crystal; symmetry; system; experiment; theory; remark; result
LiH2OBr; Cmcm; -; a = 8.062, b = 7.994, c = 7.946 Å (powder, diffraction, on the paper's own axes); GGA-PBEsol; -; "lattice constant a 8.022 Å; length of lattice vector b 7.840 Å; unit cell dimension c 7.775 Å"
SnGeSiN4; No. 11; (010)-oriented surface, 7.8 Å film; -; GGA-PBE; -; CBM depth below vacuum 5.2 eV
Ba2LaPO6; Fm-3m; -; -; r²SCAN; -; volume per atom 14 A^3/atom
ζ-Fe2N-type tungsten semicarbide; -; -; -; GGA-PBEsol; -; density of states within about 0.4 eV of the Fermi energy 0.470 states/eV per atom
zincblende cadmium(II) sulfide; No. 216; (110)-oriented surface, 14.4 Å film; -; GGA-PBEsol; -; γ_surf 0.4 J m⁻²
Hf3NbC4; R-3m; neutral Hf vacancy (site 2 of 2), 32-atom cell; -; GGA-PBE; -; density of states within about 0.4 eV of the Fermi energy 0.307 states/eV per atom
W3Si4Ge2; No. 42; -; -; GGA-PBE; -; "ρ_calc 10.46 g cm⁻³; ⟨d_NN⟩ 2.624 Å; lattice constant a 4.625 Å; length of lattice vector b 13.88 Å; unit cell dimension c 8.009 Å; average distance between Si and its 10 nearest neighbours 2.668 Å"
Ge3Si3N8; R3; -; -; HSE06@PBE; -; "calculated largest E_g near the Fermi energy 4.451 eV; calculated energy of the lowest unoccupied state relative to the highest occupied state 4.451 eV"
GaAl2As3; No. 156; neutral As antisite on the Al site (site 2 of 2), 24-atom cell; -; LDA; -; calculated energy of the lowest unoccupied state relative to the highest occupied state 0.000 eV
WIrO4; No. 113; substitutional Nb on the W site, 12.5% Nb; -; GGA-PBEsol; -; "lattice constant a 4.607 Å; unit cell dimension c 6.261 Å; mean distance between the dopant and its 6 nearest neighbours 2.014 Å; relative variation of the volume per atom 0.290 %"
TiMo3Se3Te5; No. 156; -; -; LDA; -; density of states within about 0.4 eV of the Fermi energy 0.298 states/eV per atom
MnNi3; -; (111) slab, about 8 Å thick, with Co for the outermost Ni; -; GGA-PBE; -; net spin moment 1.6 μB/atom
Fe2O3; R-3c; (0001) surface, 4.4 Å film; Fe2O3 (α, R-3c): work function 5.4 eV (single crystal, (0001) face, polished and annealed); r²SCAN; doubtful; E_vac − E_F 3.5 eV
cubic lanthanum(III) oxide; -; -; La2O3 (A-type hexagonal, P-3m1): formation enthalpy -1793.7 kJ/mol, or -3.7181 eV/atom; r²SCAN; -; enthalpy of formation -3.7 eV atom⁻¹
ordered ZnSe0.25Te0.375S0.375; No. 6; -; -; Stillinger-Weber (force field); -; "transverse wave speed c_T in a polycrystalline solid 2.601 km/s; Debye temperature Θ_D from the average sound velocity 301.1 K"
Sc2TiSiO7; No. 8; (010)-oriented surface, 13.0 Å film; -; GGA-PBEsol; -; calculated minimum direct energy gap 3.852 eV
ordered MoSSe0.25Te0.75; No. 156; substitutional Br on the Te site (site 3 of 3), 1 in 9; -; rev-vdW-DF2; -; energy of substitution 0.2 eV
NaCl-type thallous iodide; -; (001)-oriented surface, 3.6 Å film; TlI (Cmcm): electron affinity 3 eV (p-type); HSE; -; CBM depth below vacuum 2.3 eV
rocksalt barium sulphide; -; substitutional N on the S site, 12.5% N; -; r²SCAN; -; "total spin magnetic moment of the cell 1 μB; largest on-site spin moment 0.939 μB"
Bi2SbAsSe3Te3; -; nanosheet; -; GGA-PBE; doubtful: it includes the strain energy of another functional's geometry; mixing enthalpy ΔH_mix with respect to Bi2Sb2Se3Te3 and Bi2As2Se3Te3 in the same 2D structure -0.136 meV per atom
GaB4N5; No. 160; substitutional C on the N site (site 1 of 5), 20% C; -; r²SCAN; -; "lattice constant a 2.657 Å; unit cell dimension c 34.17 Å; avg. dopant–NN distance 1.594 Å; relative variation of the volume per atom 0.558 %"
Ti2CdPb; No. 139; neutral vacant Pb site, 32-atom cell, from the pure elements; -; SevenNet-l3i5 (machine-learned potential); -; formation energy E_f 1.6 eV
CoNiCu; No. 107; (100)-oriented surface, 6.2 Å film; -; GGA-PBEsol; -; "⟨d_NN⟩ 2.379 Å; film thickness (nucleus to nucleus) 4.897 Å; shortest interatomic contact 2.322 Å"
Sb3Se8; No. 148; -; -; r²SCAN; -; density of states within about 0.4 eV of the Fermi energy 0.337 states/eV per atom
zinc-blende AlAs; F-43m; -; -; GGA-PBE; -; maximum phonon frequency at Γ (simulation cell) 376.1 cm⁻¹
Li2AuGa; F-43m; (110) surface, 4.4 Å film; -; GGA-PBEsol; -; E_vac − E_F 3.2 eV
aluminum nitride; No. 139; neutral vacant Al site, under -2% of biaxial strain in the (001) plane, 32-atom cell; -; GGA-PBE; doubtful: the moment doesn't fit the electron count, so bands are partly filled on this k-mesh; "total spin magnetic moment of the cell 0.775 μB; largest on-site spin moment 0.041 μB"
TiNb2Al9; No. 12; (100)-oriented surface, 20.4 Å film; -; LDA; -; γ_surf 1.9 J m⁻²
aluminium niobate; No. 36; -; -; LDA; doubtful; hole effective mass (harmonic mean over directions) 1.432 mₑ
Nb5C2N3; No. 8; neutral C interstitial, 30-atom cell; -; r²SCAN+D3(BJ); -; density of states within about 0.4 eV of the Fermi energy 0.258 states/eV per atom
WMoC; R3m; -; -; PET-OMat-S (machine-learned potential); without LO-TO splitting; ω_max(Γ) 612 cm⁻¹
AgCuZn2; No. 123; -; -; WC; -; calculated E_gap 0.0 eV